Crystal; Symmetry; Case; lab value; Theory; Mean atomic volume [Å3/atom]
L12 ZrRh3; Pm-3m; +3.6% biaxial strain in the (111) plane; unstrained ZrRh3 (Pm-3m): volume 14.68 Å³/atom (diffraction); r2SCAN-L; 16